DFT results

Calculations on Ca3Al2Si3O12 (space group Ia-3d) with DFT (r2SCAN) yield a ΔEf of -3.32 eV per atom. In the lab, it shows a formation enthalpy of -6632.9 kJ/mol (grossular, 298 K). With DFT (r2SCAN), we obtain for Si5O4N4 (space group Pmc21) a bulk modulus B of 155 GPa. With the study of a defect (r2SCAN+rVV10, against HSE06's band edges), we obtain for a N_Se center in ordered BeTe0.25Se0.75 (space group I-42m) a defect formation energy for a midgap Fermi level, minimized over the allowed atomic chemical potentials of 1.04 eV. With r2SCAN+rVV10, we obtain for Ga2SbAs (space group Pmc21) an average volume per atom of 25.4 Å^3/atom. With DFT (r2SCAN), we obtain for titanium niobium carbide (Ti6Nb2C7) (space group P4332) a bulk modulus B of 235 GPa. With DFT (r2SCAN), we obtain for brownmillerite dicalcium ferrite an average volume per atom of 12.3 Å^3/atom. In the lab, Ca2Fe2O5 (Pnma) shows a volume of 12.40 Å³/atom (diffraction). With DFT (r2SCAN), we obtain for rubidium copper oxide (RbCu6O8) (space group Pmmm) an average volume per atom of 14.0 Å^3/atom. With DFT (r2SCAN), we obtain for Hf3TaWSi3N (space group P-31m) a bulk modulus B of 214 GPa. With r2SCAN+rVV10, we obtain for Ca2AsI (space group R-3m) a shear elastic modulus of 23 GPa and a Young modulus of 57 GPa. With HSE06+D3, we obtain for BaGeN2 (space group I-42d) a theoretical energy band gap of 3.72 eV. With DFT (r2SCAN), we obtain for Cu2CdGe3S8 (space group P-4) an average volume per atom of 21.2 Å^3/atom. Calculations on Na8Bi3Nb4SbO24 (space group R3) with DFT (r2SCAN) yield an average volume per atom of 13.4 Å^3/atom. With DFT (r2SCAN), we obtain for potassium lutetium oxide (KLuO2) (space group R-3m) a mass per unit volume of 6.72 g/cc, a formation energy with respect to competing phases of -166 meV per atom and a cohesion energy of 5.73 eV per atom. Calculations on Ge2TaNb3Te8 (space group P1) with r2SCAN+rVV10 yield a ΔEf of -0.52 eV per atom. With DFT (r2SCAN), we obtain for gallium vanadium oxide (GaV2O4) (space group I41/amd) a shear elastic modulus of 76 GPa and a Young modulus of 203 GPa. Calculations on the (01-2) facet of LiIn7Ge7O24(SO4) (space group P1) with DFT (r2SCAN) yield a surface energy σ of 0.92 J/m². With DFT (r2SCAN), we obtain for MgIn2SiO4 (space group Cm) a magnetization M of 0.00 μB per atom. With DFT-PBEsol, we obtain for zirconium molybdenum gallium boride (Zr3Mo2Ga3B) (space group P63/mcm) a shear elastic modulus of 102 GPa and a Young modulus of 254 GPa. Calculations on thallium tin telluride (Tl2Sn2Te3) (space group R-3m) with r2SCAN+rVV10 yield a magnetization M of 0.00 μB per atom. With DFT (r2SCAN), we obtain for hafnium vanadium silicide (Hf9V11Si10) (space group Pmm2) an average volume per atom of 15.6 Å^3/atom. With r2SCAN+rVV10, we obtain for BaCd2As2 (space group I4/mmm) a shear elastic modulus of 21 GPa and a Young modulus of 55 GPa. With DFT (r2SCAN), we obtain for HfV2O7 (hafnium pyrovanadate) (space group Pa-3) a mass per unit volume of 3.73 g/cc, a formation energy with respect to competing phases of -41 meV per atom and a cohesion energy of 6.48 eV per atom. With r2SCAN+rVV10, we obtain for Ac9Sb4As2N3 (space group Pnma) a ΔEf of -1.50 eV per atom. Calculations on Y17Zr20N40 (space group R-3m) with DFT (r2SCAN) yield an area-weighted mean surface energy from the Wulff construction of 1.05 J/m², an area fraction of the dominant facet family in the Wulff shape of 58 %, a flatness of the equilibrium crystal habit of 2.25, a crystal elongation from the Wulff construction of 1, an equilibrium morphology sphericity of 0.76 and a 5 nm particle formation energy of -1.754 eV per atom. With r2SCAN+rVV10, we obtain for yttrium carbide (Y6C5) (space group C2/m) (no spin) a mass per unit volume of 4.63 g/cc, a cohesion energy of 6.27 eV per atom and a total DOS at the Fermi energy of 0.378 per eV per atom. Calculations on a V_Se^× center in sodium mercury selenide (Na2HgSe2) (space group C2/m) with r2SCAN+rVV10 yield a M_tot(with vacancy) − M_tot(pristine) of 0.00 μ_B. Calculations on Ba7Ca8Ni(O2)16 (space group P1) with PBE0 (remark: the magnetic order is undecided) yield a magnetization M of 0.04 μB per atom. Calculations on sodium niobium oxide (Na11Nb4O16) (space group C2/m) with DFT (r2SCAN) yield a mass per unit volume of 3.75 g/cc, a formation energy with respect to competing phases of 51 meV per atom and a cohesion energy of 5.05 eV per atom. With r2SCAN with spin-orbit coupling, we obtain for MgGeP2 (magnesium germanium phosphide) (space group I-42d) a r²SCAN band gap including spin–orbit coupling of 1.73 eV. In the lab, MgGeP2 (sphalerite, F-43m) shows a band gap of 2.0 eV. With DFT (r2SCAN), we obtain for Ac2S3 (space group Pnma) a mass per unit volume of 6.51 g/cc, a formation energy with respect to competing phases of 8 meV per atom and a cohesion energy of 5.71 eV per atom. Experiment gives Ac2S3 (cubic, I-43d) a density of 6.75 g/cm³ (298 K). With r2SCAN+rVV10, we obtain for potassium barium iridium oxide (KBa2IrO6) (space group P21/c) a shear elastic modulus of 26 GPa and a Young modulus of 69 GPa. Calculations on La3O3(O2)2 (space group Cm) with DFT (r2SCAN) (remark: the magnetic order is undecided) yield a magnetization M of 0.10 μB per atom.